At the r2SCAN+rVV10 level, LiCuCdSiSe4 (I-4) shows a bulk modulus of 54 GPa.
At the r²SCAN level, the (10-10) surface of Tl2Ir2O7 (P3121) shows a surface energy of 1.21 J/m2.
In experiments on FeRh (Pm-3m), the Young's modulus is 170 GPa (measured Young's modulus). According to r²SCAN, B2 iron rhodium has a shear modulus of 86 GPa and a Young's modulus of 227 GPa.
At the r²SCAN level, TiCuBi (P4/nmm) shows a density of 9.20 g/cm³, an energy above competing phases of 272 meV/atom, a cohesive energy of 3.51 eV/atom and a states at Fermi level of 0.63 per eV per atom.
According to r2SCAN+rVV10, Ac2Te3 (Fddd) (ISPIN = 1) has a density of 6.11 g/cm³ and a cohesive energy of 4.84 eV/atom.
At the r2SCAN+rVV10 level, ScGeSe3 (P-31m) shows a volume of 25.0 Å³/atom.
According to DD-RSH-CAM with spin-orbit coupling, La3Bi5O8I4Cl4 (P4mm) has a calculated excess of the least direct gap over the band gap by DD-RSH-CAM of 0.25 eV.
At the r2SCAN+rVV10 level, Pt6CuPb(211) (Fm-3m) shows a work function of 4.69 eV.
At the r²SCAN level, Ti2AuN (P63/mmc) shows a density of 9.55 g/cm³, an energy above competing phases of 38 meV/atom, a cohesive energy of 5.62 eV/atom and a states at Fermi level of 0.37 per eV per atom.
According to r²SCAN, NaSr2Co8Be6Si2 (P4/mmm) has a largest atomic moment of 1.07 μB, a magnetisation of 0.00 T, a size of the spin polarisation at Fermi level of 0.00 % and a lead of parallel spins over the best other order of -16 meV per magnetic atom.
At the r²SCAN level, TiNb3Al8 (I4/mmm) shows a volume of 16.0 Å³/atom.
At the r²SCAN level, scheelite-type europium(II) tungstate shows a density of 7.82 g/cm³, an energy above competing phases of -102 meV/atom and a cohesive energy of 6.45 eV/atom.
According to r²SCAN, ThRu2Ge2 (I4/mmm) has a bulk modulus of 164 GPa.
At the r2SCAN+rVV10 level, CdSnAsP (I2_12_12_1) shows a volume of 26.5 Å³/atom.
According to r²SCAN, TiTaC2 (R-3m) has a density of 9.86 g/cm³, an energy above competing phases of 10 meV/atom, a cohesive energy of 7.84 eV/atom and a states at Fermi level of 0.28 per eV per atom.
According to r²SCAN, AlW6N9 (P63/mcm) has a net magnetic moment of 0.00 μB/atom.
At the r2SCAN+rVV10 level, AgGa3Te5 (P2_13) shows a formation energy of -0.31 eV/atom.
According to r2SCAN+rVV10, CsCuHfTe3(010) (Cmcm) has a surface energy of 0.34 J/m2.
According to HSE06, Bi2Ge2O7 (C2/m) has a complexity factor of the electrons in HSE06 of 1, an electron mass in HSE06, in the lightest direction of 0.44 mₑ, an electron mass in HSE06, in the heaviest direction of 0.93 mₑ, a least vertical distance from the electrons' band to the next, near its edge, in HSE06 of 1.55 eV, an assured complexity factor of the electrons in HSE06 of 1 and an assured density-of-states mass of the electrons in HSE06 of 0.58 mₑ.
According to r²SCAN, ScHf3N4 (P-3m1) has a density of 11.45 g/cm³, an energy above competing phases of 28 meV/atom, a cohesive energy of 7.27 eV/atom and a states at Fermi level of 0.30 per eV per atom.
At the r2SCAN+U level, brannerite-type magnesium metavanadate (element: V) shows a field gradient Vzz at V of 5.64 10²¹ V/m², an asymmetry η of the gradient at V of 0.38, a quadrupole coupling of ⁵¹V of 7.09 MHz and a frequency of ⁵¹V's highest NQR line of 1.50 MHz.
At the r²SCAN level, ordered Cd0.25Zn0.75O(10-2) (P2_1) shows a surface energy of 1.01 J/m2.
According to r²SCAN, InTi5O4Te2 (P4/mmm) has a net magnetic moment of 0.00 μB/atom.
At the r²SCAN level, CsCu2PaSe4 (Amm2) shows a volume of 29.9 Å³/atom.